[r2SCAN+rVV10] MoMn7As6 [Cm, No. 8]: maximum on-site magnetic moment = 3.87 μ_B, magnetization = 0.54 T, abs(P(EF)) = 0.00 %, lowest energy among non-FM spin configurations, referenced to FM = -59.5 meV per magnetic atom
[r2SCAN+rVV10] YBi2SbTe6 [C2/m]: mean atomic volume = 34.8 Å³ per atom
[DFT (r2SCAN)] ThCo3 [R-3m], (10-11) surface: work function = 2.91 eV
[hybrid DFT (HSE06)] Y4Zr3O12 [P-1, No. 2]: computed Eg (direct) = 5.96 eV, computed Eg^SOC = 5.83 eV
[DFT (r2SCAN)] FeGa2 [Fddd, No. 70]: total magnetic moment per atom = 0.00 μ_B/atom
[DFT (r2SCAN)] Li3Pd12CuB2 [Cm]: E_f = -0.32 eV/atom
[r2SCAN+rVV10] As [Cmce]: E_f = 0.00 eV/atom [expt.: As (yellow): formation enthalpy = 14.6 kJ/mol (298 K)]
[r2SCANh] SrCaRuH6 [F-43m, No. 216]: mean atomic volume = 11.2 Å³ per atom
[r2SCAN+U] CrO [P42/mmc, No. 131]: maximum on-site magnetic moment = 2.87 μ_B, magnetization = 0.00 T, lowest energy among non-FM spin configurations, referenced to FM = -274.9 meV per magnetic atom
[r2SCANh] Li21Mg6Mn5N20 [P1, No. 1] (remark: the magnetic order is undecided): maximum on-site magnetic moment = 1.62 μ_B, magnetization = 0.18 T, lowest energy among non-FM spin configurations, referenced to FM = 2 meV per magnetic atom
[DFT (r2SCAN)] NiTi7N8 [P21/m, No. 11]: mean atomic volume = 9.9 Å³ per atom
[DFT (r2SCAN)] Ba3Ti2VN6 [P4/nmm, No. 129]: bulk modulus B0 = 108 GPa
[r2SCAN+U] CuCo3O4 [C2/m, No. 12]: ρ_calc = 6.49 g/cm^3, energy above the lowest-energy combination of other phases = 35 meV per atom
[DFT (r2SCAN)] Tm7Te [Cmcm, No. 63]: ρ_calc = 9.32 g/cm^3, energy above the lowest-energy combination of other phases = 11 meV per atom, total density of states (TDOS) at EF = 0.86 per eV per atom
[DFT (r2SCAN)] K2LiCr3H12 [Pmna, No. 53]: computed band gap = 2.41 eV
[hybrid DFT (HSE06)] pseudobrookite-type Ti3O5: E_f = -3.13 eV/atom [expt.: Ti3O5 (C2/m): formation enthalpy = -2459 kJ/mol (298 K, Kubaschewski thermochemical tables)]
[r2SCAN+U] MnSiO3 (10-10) [R-3, No. 148]: E_surf = 1.00 J/m2
[r2SCAN+rVV10] YAu3P2 [C2/m, No. 12]: mean atomic volume = 22.9 Å³ per atom
[hybrid DFT (HSE06)] SnMoO4 [C2, No. 5]: computed Eg (direct) = 3.63 eV
[DFT (r2SCAN)] MgZn2Se3 [Cc], (13-3) surface: E_surf = 0.46 J/m2
[r2SCAN+U] MnPoO3 [Ibca, No. 73]: computed band gap = 1.82 eV
[DFT (r2SCAN)] Sc5Ni2Sb [I4/mcm, No. 140], ISPIN = 1: E_f = -0.56 eV/atom
[DFT (r2SCAN)] MnFeRu2 [Pmm2, No. 25]: maximum on-site magnetic moment = 3.29 μ_B, magnetization = 0.00 T, abs(P(EF)) = 0.00 %, lowest energy among non-FM spin configurations, referenced to FM = -22 meV per magnetic atom
[DFT (r2SCAN)] BaCu3SbO5 [P2/m, No. 10]: E_f = -1.41 eV/atom
[DFT (r2SCAN)] TiTa7Fe4Ir6Sn8 [P-421m, No. 113]: ρ_calc = 12.73 g/cm^3, energy above the lowest-energy combination of other phases = 41 meV per atom, cohesive energy (E_coh) = 6.11 eV/atom, total density of states (TDOS) at EF = 0.19 per eV per atom
[DFT (r2SCAN)] PtGaAlO5 [Pnnm, No. 58]: E_f = -1.83 eV/atom
[r2SCAN+rVV10] BaHgSnTe4 (110) [Ama2, No. 40]: E_surf = 0.34 J/m2
[DFT (r2SCAN)] Zr2IrSn [P4/mmm, No. 123]: ρ_calc = 10.36 g/cm^3, energy above the lowest-energy combination of other phases = 280 meV per atom, cohesive energy (E_coh) = 5.97 eV/atom, total density of states (TDOS) at EF = 0.84 per eV per atom
[DFT-PBEsol] half-Heusler MgCuSb (110): E_surf = 0.86 J/m2
[DFT (r2SCAN)] TiVSb [P-3m1]: ρ_calc = 6.94 g/cm^3, energy above the lowest-energy combination of other phases = 107 meV per atom, cohesive energy (E_coh) = 4.30 eV/atom, total density of states (TDOS) at EF = 0.59 per eV per atom
[hybrid DFT (HSE06)] BeFe(SCN)4 [P2/m]: computed band gap = 2.82 eV
[r2SCAN+U] Cu4VO4 [Immm, No. 71]: total magnetic moment per atom = 0.00 μ_B/atom